According to PBEsol, SnPbBa2O6 (space group C2/m) has an elastic Debye temperature of 320.0 K.

According to mTASK, MgAgBO3 (space group P-1) has a computed band gap of 2.68 eV.

According to HSE06+D3, PCl3 (space group P63) (at 1 GPa) has a computed smallest direct gap of 5.172 eV.

Experiment gives NbRh (P4/mmm) a volume of 15.38 Å³/atom (diffraction). At the PET-OMat-S (machine-learned potential) level, NbRh (space group P2/m) shows a volume of 16.0 Å³/atom.

According to N12, MnPtTe4 (space group P2/m) (remark: not the ground state) has a magnetic moment of 0.47 μB/atom.

At the WC level, beta-diniobium nitride (space group P-31m) shows a density of states within about 0.2 eV of the Fermi level of 0.399 states/eV per atom.

At the HSE06 level, Li4RbCsAsP (space group Pmm2) shows a volume of 25.1 Å³/atom.

At the LDA level, Ti3S3Se2Te (space group P3m1) shows a density of states within about 0.2 eV of the Fermi level of 0.746 states/eV per atom.

According to HSE06, Heusler InNi2Mg (space group Fm-3m) (remark: doubtful: it includes the strain energy of another functional's geometry) has a formation energy of -0.25 eV/atom.

When Hf2Ge (I4/mcm) is measured, the band gap is 0 eV (metallic, no gap). According to HISS+SOC, Hf2Ge (space group I4/mcm) has a computed band gap of 0.00 eV.

According to SCAN+rVV10, InMgBa4 (space group P4/mmm) has a volume of 47.5 Å³/atom.

At the optB88-vdW level, IrCoAl2 (space group Fm-3m) (on the lattice of IrRhAl2) shows a magnetic moment of 0.06 μB/atom.

At the r2SCAN level, AgPtMg2 (space group P4/mmm) shows a formation energy of -0.55 eV/atom.

According to HSE12s, aluminum niobate (space group I41md) has a volume of 10.1 Å³/atom.

At the SevenNet-l3i5 (machine-learned potential) level, Rh5Mg (space group P-62m) shows a lowest optical phonon at the zone centre (negative if imaginary) of 104.0 cm⁻¹.

At the HSE06 level, AgTi2 (space group I4/mmm) (+2% uniaxial deformation along [100], cell otherwise fixed) shows a lowest optical phonon at the zone centre (negative if imaginary) of 124.9 cm⁻¹.

According to r²SCAN+D3(BJ), ZrAuCl6 (space group P-1) (-3% biaxial strain in the (010) plane) (remark: without LO-TO splitting) has a highest zone-center phonon of 353 cm-1.

According to GAM, IrGaS (space group Pmn21) (remark: doubtful) has an electron effective mass of 0.80 m_e.

At the r2SCAN level, V5NbHf2S12 (space group P1) (+2.4% isotropic strain within the (001) plane) shows an energy relative to the unstrained cell of 8.763 meV/atom and a mean in-plane stress, positive in tension of 2.774 GPa.

According to PBEsol, GaCuMn (space group P63/mmc) (+0.8% isotropic strain within the (11-20) plane) has a magnetic moment of 0.95 μB/atom.

At the Hartree-Fock level, MgCdSi2Sb2As2 (space group C2) shows a volume of 28.1 Å³/atom.

According to r2SCAN, NiFe3Mn4 (space group Fmm2) has a volume of 10.2 Å³/atom.

Measurements on La2ZnTiO6 (P21/c) find a volume of 12.33 Å³/atom (diffraction). At the HSE06 level, lanthanum zinc titanate (space group R-3) shows a volume of 12.3 Å³/atom.

According to PBEsol, Be2FrBO3F2 (space group R32) (+1% isotropic strain within the (0001) plane) has a lowest optical phonon at the zone centre (negative if imaginary) of 62.66 cm⁻¹, a mean electronic relative permittivity of 2.424, a long-wavelength refractive index (mean over directions) of 1.557 and a birefringence (extraordinary less ordinary index) of -0.065.

At the PET-MAD-S 1.6 (machine-learned potential) level, Sn3Si4 (space group R-3m) shows a formation energy of 0.16 eV/atom.

According to r2SCAN, CuKC2 (space group C2/m) has a lattice constant a of 6.025 Å, a lattice constant b of 6.025 Å, a lattice constant c of 4.906 Å, a density of 2.362 g/cm³, a mean distance to the nearest neighbour of 1.849 Å and a mean distance from Cu to its 2 nearest neighbours of 1.830 Å.

At the HSE06 level, ordered Zn0.5Hg0.5Te (space group P3m1) shows a computed smallest direct gap of 0.691 eV.

At the r²SCAN+rVV10 level, Rb3TeH (space group Pm-3m) shows a volume of 34.1 Å³/atom.

At the PBEsol level, SnAlY6C2 (space group Fm-3m) shows a lowest optical phonon at the zone centre (negative if imaginary) of 56.21 cm⁻¹.

At the PBEsol level, Al3P2As (space group Pmn21) (remark: doubtful) shows an electron effective mass of 0.32 m_e.

According to r2SCAN, YHfZr (space group P3m1) has a lowest optical phonon at the zone centre (negative if imaginary) of 54.67 cm⁻¹.

At the r²SCAN+D3(BJ) level, GaIn3Se2S2 (space group R3m) (-1% isotropic strain within the (0001) plane) shows a volume of 26.3 Å³/atom.